CaTiO3 in Amm2
functional: PBE
atomic volume: 12.0 A^3/atom
experiment: CaTiO3 (Pnma): volume = 11.18 Å³/atom (diffraction)